r²SCAN predicts that a (11-20) slab of HgTl6 (space group No. 148) has an E_vac − E_F of 3.53 eV.
r²SCAN predicts that NiIr3Si2 (space group No. 115) has a bulk modulus B of 249 GPa.
r²SCAN predicts that HgZn2Se3 (space group Cc) has a bulk modulus B of 60 GPa.
r2SCAN with independent particles and r2SCANh's gap, where absorption reaches 1 per μm predicts that Pb5Bi2Te8 (space group No. 164) (gap: own, wavelength: 589, thickness: 500) has an optical absorption edge taken at α = 1 μm⁻¹ of 1.40 eV.
Boltzmann equation in r2SCAN+U gives CaZn3Ti4O12 (space group No. 204) an off-diagonal share of the phonon thermal conductivity at 300 K in an r2SCAN+U BTE calculation of 35.84 %, a κ_L,max/κ_L,min at 300 K from the r²SCAN+U phonon BTE of 1.00, a r2SCAN+U BTE phonon thermal conductivity κ_ph in the direction of poorest heat conduction at 300 K of 3.60 W/(m K), an average frequency-normalised phonon broadening at 300 K from r2SCAN+U Boltzmann transport calculations of 4.38 %, a r2SCAN+U BTE lattice thermal conductivity κ_lat at 300 K, averaged over x, y and z of 3.60 W/(m K) and an average κ_lat (r2SCAN+U, 300 K, grain size 20 nm) of 3.14 W/(m K).
r²SCAN predicts that SrYCu10 (space group No. 47) has an intermediate-to-maximum principal plasma frequency ratio of 0.62, a total solar absorptance of a smooth, flat surface of 28 %, a visible light transmission (VLT) at 200 nm film thickness of 0.00 %, a localised surface plasmon Q factor (−ε_1/ε_2) for 555 nm light of 0.69, an optical reflectivity at a wavelength of 555 nm of 60 % and a reflectance difference between polarizations at 555 nm of 20 points.
r2SCANh, of the electrons alone, at long wavelengths predicts that mullite-type Bi2Ga4O9 has a birefringence Δn of 0.057 and an index of refraction (n) of 2.023. Experiment gives it a refractive index of 2.172 (at 580 nm, greatest principal value, prism method).
r²SCAN gives CdMn2SnO6 (space group R3) a density ρ of 6.37 g/cm3, a formation energy with respect to competing phases of 51 meV/atom and a cohesive energy per atom of 4.60 eV per atom.
r2SCAN0 gives CaHgO2 (space group No. 166) a theoretical lowest direct bandgap of 5.25 eV, a density ρ of 6.63 g/cm3 and a formation energy with respect to competing phases of -110 meV/atom.
HSE06 predicts that Sc2Te3 (space group No. 166) has a theoretical lowest direct bandgap of 1.96 eV and a density ρ of 4.98 g/cm3. Experimentally, Sc2Te3 (phase not stated) has a density of 5.29 g/cm³.
harmonic phonons in HSE06 (as a correction to r2SCAN's) gives Y2ZrO5 (space group No. 62) a lowest HSE06 optical phonon frequency at Γ (negative if imaginary) of 71 cm⁻¹, a HSE06 hybrid-functional frequency of the top Gamma-point mode excluding the LO shift of 670 cm⁻¹, a wavenumber of the softest cell-doubling phonon with the HSE06 hybrid functional (negative when imaginary) of 66 cm⁻¹, a frequency of the most unstable phonon mode in HSE06 (negative, or 0 if all modes are stable) of 0 cm⁻¹, an upper limit of the phonon spectrum calculated with HSE06 of 682 cm⁻¹ and a mean phonon wavenumber at the HSE06 level of 344 cm⁻¹.
r²SCAN predicts that Mg2Cu3Zn (space group No. 166) has a room-temperature resistivity of 4.8 μΩ-cm.
Meep, on r2SCAN gives Sc2SbTe (space group No. 194) a wire grid polarizer contrast ratio at 365 nm of 24.7 dB and an optical transmission through the wire-grid polarizer (WGP) at 365 nm of 66 %.
r2SCAN+rVV10 gives CuBC4N4 (space group No. 215) a density ρ of 1.91 g/cm3, a formation energy with respect to competing phases of 516 meV/atom and a cohesive energy per atom of 5.82 eV per atom. Experiment gives it a density of 1.849 g/cm³ (from X-ray cell).
r²SCAN gives Mn3Ni (space group No. 115) a theoretical energy gap of 0.00 eV.
r²SCAN predicts that Mn2GaGe (space group No. 4) has a density ρ of 7.20 g/cm3, a formation energy with respect to competing phases of 77 meV/atom, a cohesive energy per atom of 3.41 eV per atom and a density of states at the Fermi level of 0.48 per eV per atom.